Simulation summary

Formula  Space group  measured  Functional  Atomic volume [Å^3/atom]
La3In4Ge  I4/mcm  -  r2SCAN+rVV10  28.2
CdZn4Te5  I-4  -  r2SCAN+rVV10  29.4
LaSc2Si4  Immm, #71  -  r²SCAN  19.6
Zn2SiO4 (zinc silicate)  R-3, #148  volume 12.46 Å³/atom (diffraction)  r²SCAN  12.4
Ho8Cr7O28(NO4)  I222, #23  -  HSEsol  12.3
AgVOF4  P21/c, #14  -  r²SCAN  13.0
Ti3Tc2Pd  P4/mmm  -  r²SCAN  15.1
LiScS2  R-3m, #166  -  HSE  17.8
Ag16Zn8HfSi7O32  P1, #1  -  r2SCANh  13.2
LiTa11Si24  C2, #5  -  GGA-PBEsol  14.3
YPt2Sn  P63/mmc, #194  -  r²SCAN  20.2
Mg2IrAl  P63/mmc, #194  -  r²SCAN  17.3
Cu12PdO4(PO4)3  Cm, #8  -  r²SCAN  11.7
MnNi6Al  Fm-3m, #225  -  r²SCAN  11.1
Ca7Ce8Re8GaH48  Imm2, #44  -  r2SCAN+U  11.1
K3OCl  Pnma, #62  -  r2SCAN+rVV10  26.1
NASICON-type calcium titanium phosphate  -  -  HSE  12.9
Y4PbS2  Cmcm, #63  -  r2SCAN+rVV10  25.0
antiperovskite Ti3InC  Pm-3m  -  r²SCAN  15.2
KBaAu2Sb2  P-3m1, #164  -  r²SCAN  31.9
Sr5Sb3  P63/mcm, #193  Sr5Sb3 (Pnma): volume 36.32 Å³/atom (130 K, diffraction)  r²SCAN  36.9
CuBe7Sn8As16  I-4, #82  -  r2SCANh  22.3
Y4Ga2N  I4/mmm, #139  -  r²SCAN  23.3
SrInAlTe4  I222  -  r²SCAN  35.1